DFT results

Formula, Space group, Functional, Volume per atom [Å³ per atom], experiment
CsP15, P-1, r²SCAN+rVV10, 24.8, -
RbGdW2O8, "C2/c, #15", r2SCAN, 13.6, "volume = 13.53 Å³/atom (293 K, diffraction)"
La5GaSn2, I4/mcm, r2SCAN, 32.6, -
TeSeI2, Cm, r²SCAN+rVV10, 37.3, -
Li2RaSiS4, "I-42m, #121", r2SCAN, 23.0, -
Cd2AuPuO6, "C2/m, #12", r²SCAN+U, 14.9, -
C16H14AuI3N2S4, "P2_1/m, #11", r²SCAN+rVV10, 13.7, -
KMgCoCl5, "C2/c, #15", r²SCAN+U+rVV10, 25.0, -
RbScVCl6, "P-31c, #163", r²SCAN+U+rVV10, 28.9, -
Li2PbThBr8, "P-1, #2", r²SCAN+rVV10, 32.3, -
CsCrO3Cl, "Pnma, #62", r2SCAN, 21.8, -
Cs2IrCl2F4, "I4/mmm, #139", r²SCAN+rVV10, 22.1, -
C12H24Br2FeN24O6, "P-1, #2", r²SCAN+rVV10, 9.8, "volume = 10.51 Å³/atom (173 K, diffraction)"
Sc3Al, "Immm, #71", r2SCAN, 22.1, -
Ti3IrS8, "R-3m, #166", r²SCAN+rVV10, 19.3, -
Ba3ScRu2O9, P-3m1, r2SCAN, 13.3, -